Computed values

At the r²SCAN level, a (011)-oriented surface of Zr$_{3}$InC (Cmcm, No. 63) shows a work function of 3.61 eV.

According to r²SCAN, a (310)-oriented surface of β-W has a work function of 4.50 eV. As measured, W (Im-3m) has a work function of 4.6 eV ((310) face, bias-dependent single-photon photoemission onset).

At the r²SCAN+rVV10 level, a (101)-oriented surface of NbRhGe (Pnma, No. 62) shows a work function of 4.26 eV.

At the GGA-PBEsol level, a (001)-oriented surface of NaMg$_{4}$Pd$_{5}$ (P4/mmm, No. 123) shows a work function of 2.11 eV.

At the r²SCAN+rVV10 level, the (10-10) surface of Hf6CO (P-31c) shows a work function of 3.36 eV.

According to GGA-PBEsol, the (103) surface of TiTa2C3 (Immm) has a work function of 3.69 eV.

According to r²SCAN, the (01-18) surface of HfNb2C2 (R-3m) has a work function of 3.59 eV.

According to r²SCAN, a (311)-oriented surface of V$_{2}$TcOs (Fm-3m, No. 225) has a work function of 4.06 eV.

At the r²SCAN level, a (021)-oriented surface of La$_{3}$AuO (Pnma, No. 62) shows a work function of 2.85 eV.

According to r²SCAN+rVV10, the (211) surface of TiMoRe2 (Fm-3m) has a work function of 4.23 eV.

According to r²SCAN, a (211)-oriented surface of FeB-type LaCu has a work function of 2.95 eV.

At the GGA-PBEsol level, a (10-12)-oriented surface of Nb$_{4}$AlC$_{3}$ MAX phase shows a work function of 3.64 eV.

According to GGA-PBEsol, a (10-17)-oriented surface of La$_{2}$C (R-3m, No. 166) has a work function of 2.45 eV.

According to r²SCAN, a (102)-oriented surface of alpha-MoGe$_{2}$ has a work function of 4.47 eV.

According to r²SCAN, the (110) surface of UMn4Al8 (I4/mmm) has a work function of 4.53 eV.

According to GGA-PBEsol, a (10-12)-oriented surface of Ti$_{2}$TlC MAX phase has a work function of 3.43 eV.